Computed values

Task: estimate the r²SCAN+U result for Ti3O4 (P42/mnm).
Answer: volume 10.7 Å³ per atom

As measured, CuB2O4 (I-42d) has an optical gap of 4.0 eV (roughly, the edge of charge-transfer absorption, at an unstated temperature).
Q: What does r²SCAN+DMFT at 600 K, paramagnetic give for CuB2O4 (I-4) (double counting: following, bands: r2scan, kelvin: 600)?
A: The gap of the paramagnet by DMFT is 4.2 eV, the paramagnet's largest lasting local moment along one axis by DMFT is 0.90 μB and the largest instantaneous local moment along one axis by DMFT is 0.96 μB.